First-principles data

* HfSnS3O (space group Cm, monoclinic): GGA-PBEsol calculated minimum direct energy gap 0.294 eV
* ZnSiN2 (space group R3m): PBE+D4 hole effective mass (harmonic mean over directions) 0.648 m0, Voigt–Reuss–Hill shear modulus 91.28 GPa, E_VRH 234.0 GPa, elastic constant C11 322.8 GPa, elastic constant C12 114.8 GPa
* TaHf2C3 (space group P-3m1): GGA-PBE volume per atom 12.1 A^3/atom
* Sn2CSiO8 (space group C2, monoclinic): HSE06@PBE calculated minimum direct energy gap 4.273 eV
* InBAlN3 (space group Cm, monoclinic): GGA-PBE calculated energy band gap 0.84 eV
* TiNbO4 (space group I-4m2), +1.6% uniaxial strain along [110], other dimensions held: r²SCAN net spin moment 0.13 μ_B/atom
* Sn4S5Se3 (space group Cm, monoclinic), Cm ordering, 50% unlike pairs: PBEsol0 calculated energy band gap 2.15 eV [observed: SnS1.25Se0.75 (alloy, P-3m1): optical gap = 1.71 eV (300 K, piezoreflectance)]
* Pb2HfZrO6 (space group P4/mmm, tetragonal), 4 GPa: GGA-PBEsol (V − V0)/V0 -2.150 %
* GeHf2N4 (space group Pm, monoclinic): LAK calculated minimum direct energy gap 2.123 eV
* VWC2 (space group P-6m2): GGA-PBEsol a-axis lattice constant 3.528 Å, cell parameter along the c axis 4.160 Å, crystal density 9.585 g/cc, average nearest-neighbour interatomic distance 2.037 Å, minimum distance from V to its nearest neighbors 2.037 Å, distance from vanadium to the furthest atom in its first coordination sphere 2.080 Å
* PbMgSeTe (space group P3m1, trigonal): LDA volume per atom 33.3 A^3/atom
* LiOsO3 (space group R-3c, rhombohedral): r2SCAN+D3(BJ) ΔHf -1.48 eV atom⁻¹
* TaMoN2 (space group P3m1, trigonal): GGA-PBEsol crystal density 12.42 g/cc, average nearest-neighbour interatomic distance 2.179 Å, a-axis lattice constant 5.731 Å, cell parameter along the c axis 5.733 Å, average distance from the Ta site to its 6 nearest neighbors 2.197 Å
* NaLaRu2O6 (space group I-42m, tetragonal), (001) in-plane biaxial strain of -1.6%: GGA-PBE calculated energy band gap 0.00 eV
* EuMg2Bi2 (space group P-3m1, trigonal), (0001) in-plane biaxial strain of +0.8%: MACE-MPA-0 (machine-learned potential) strain energy Es 0.848 meV atom⁻¹, mean in-plane normal stress in the tension-positive convention 0.526 GPa
* InGaPAs (space group Pmm2, orthorhombic), uniaxial ε_[010] = +2.4%, ε⊥ = 0: SevenNet-l3i5+D3(BJ) (machine-learned potential) strain energy Es 4.547 meV atom⁻¹, uniaxial stress σ (positive in tension) 2.490 GPa